First-principles data

When VAsF in Cmmm is calculated with r2SCAN meta-GGA, the net moment is 0.06 μB per atom.
We ran r2SCAN meta-GGA on MnFe2Ni9 in Cmmm and found that its net moment is 1.37 μB per atom.
When NiAs-type nickel(II) sulfide (fixed NiAs cell) is calculated with r²SCAN+rVV10, the net moment is 0.38 μB per atom.
We ran r2SCAN meta-GGA on Cu<sub>4</sub>Ga<sub>2</sub>O<sub>7</sub> in P6<sub>3</sub>/mmc and found that its net moment is 0.31 μB per atom.
We ran LAK on NbCo2 in P-3m1 (on the lattice of VCo2) and found that its net moment is 0.97 μB per atom.
When Li<sub>3</sub>MnF<sub>7</sub> in R3m is calculated with r2SCAN meta-GGA, the net moment is 0.27 μB per atom.
When SRO in I4/mcm ([110] axis strained uniaxially by +3%) is calculated with DFT (PBE), the net moment is 0.37 μB per atom. In the lab, unstrained SrRuO3 (orthorhombic) shows a saturation moment per atom of 0.28 μB (low temperature).
We ran DFT-LDA on MnSbS3 in C2/m and found that its net moment is 0.00 μB per atom.
When half-Heusler IrMnSb in F-43m (+0.75% biaxial strain in the (111) plane) is calculated with DFT (PBE), the net moment is 1.08 μB per atom. Experiment gives unstrained IrMnSb (C1_b half-Heusler, F-43m) a saturation moment per atom of 1.27 μB.
When LiAgFe2O4 in Imma is calculated with r2SCAN meta-GGA, the net moment is 0.00 μB per atom.
We ran DFT (PBE) on TiNbO<sub>4</sub> in I-4m2 ((001) biaxial strain, ε<sub>∥</sub> = +3.6%, ε<sub>⊥</sub> = 0) and found that its net moment is 0.11 μB per atom.
We ran DFT-LDA on manganese arsenide in Pnma (-1.5% equibiaxial strain in (001)) and found that its net moment is 0.74 μB per atom. As measured, unstrained MnAs (P63/mmc) has a saturation moment per atom of 1.8 μB (polycrystal, 2 K, SQUID magnetometry).
We ran revPBE on LaMnAu<sub>2</sub> in P4/mmm (+2% equibiaxial strain in (001)) and found that its net moment is 1.02 μB per atom.
We ran r2SCAN meta-GGA on MnGeS<sub>2</sub> in C2/m (-1% equibiaxial strain in (001)) and found that its net moment is 0.00 μB per atom.
When MnFePt<sub>2</sub>Ni<sub>4</sub> in C2/m ([001] axis strained uniaxially by +1.5%) is calculated with DFT (PBE), the net moment is 1.22 μB per atom.
We ran WC on HfO₆RuSr₂ in P4/mmm, no. 123 and found that its net moment is 0.18 μB per atom.
When CsLiCoF<sub>4</sub> in P4/mmm is calculated with HSE03, the net moment is 0.00 μB per atom.
We ran DFT (PBE) on ZrCr<sub>2</sub>Nb<sub>2</sub>N<sub>5</sub> in Imm2 (remark: not the ground state) and found that its net moment is 0.51 μB per atom.
When TiV<sub>2</sub>NbO<sub>8</sub> in Pm ([010], [100] shear strain component = +6.75%) is calculated with DFT (PBE), the net moment is 0.23 μB per atom.
We ran PBE+U on HgCoO<sub>2</sub> in Pna2<sub>1</sub> and found that its net moment is 0.00 μB per atom.
We ran DFT (PBE) on fcc iron in Fm-3m (remark: not the ground state) and found that its net moment is 1.11 μB per atom. As measured, Fe (fcc, Fm-3m) has a saturation moment per atom of 2.5 μB (film, metastable fcc, epitaxial, high-spin, lattice constant 3.65 A).
When VMnO3 in R32 is calculated with DFT (PBEsol), the net moment is 1.20 μB per atom.
We ran DFT (PBEsol) on InCoF<sub>4</sub> in P-43m and found that its net moment is 0.40 μB per atom.
We ran DFT (PBEsol) on Cr<sub>3</sub>AlN in Pm-3m (fixed Cr<sub>3</sub>GaN cell) and found that its net moment is 0.00 μB per atom.